Calculated properties

Compound & Space group & Case & Method & Volume per atom [Å3/atom] & expt. \\
\hline
tetragonal TaNi & P4/nmm, no. 129 & (001)-plane biaxial strain: +0.75% & DFT (LDA) & 14 & - \\
cubic Sr$_3$PbS$_4$ & Pm$\bar{3}$m, no. 221 & - & DFT (LDA) & 26 & - \\
Sn3PtS4Se2Te2 & P1 & - & PET-OMat-S+D3(BJ) (machine-learned potential) & 24 & - \\
trigonal TiNb$_4$CN$_4$ & P3m1, no. 156 & - & DFT-PBEsol & 11 & - \\
BP & R-3m & - & WC & 12 & BP (F-43m): volume = 11.77 Å³/atom (diffraction) \\
tetragonal BaZnAlSi$_2$ & I$\bar{4}$m2, no. 119 & - & r2SCAN+SOC & 21 & - \\
AuCu & P213 & - & DFT (r2SCAN) & 15 & AuCu (P4/mmm): volume = 14.39 Å³/atom (diffraction) \\
rock-salt ScS & Fm$\bar{3}$m, no. 225 & under uniaxial strain of -0.75% in the [001] direction & hybrid DFT (HSE06) & 17 & unstrained ScS (Fm-3m): volume = 17.23 Å³/atom (diffraction) \\
HfTeSe & C2/m & - & SCAN+rVV10 & 28 & - \\
tetragonal Rh$_3$CuAl$_2$ & P4/mmm, no. 123 & - & MACE-MPA-0 (machine-learned potential) & 13 & - \\
tetragonal Ba$_2$Y$_2$LiAg$_3$ & I4mm, no. 107 & under uniaxial strain of -1.5% in the [001] direction & hybrid DFT (HSE06) & 29 & - \\
tetragonal HfTi$_2$In & P4/mmm, no. 123 & - & hybrid DFT (HSE06) & 19 & - \\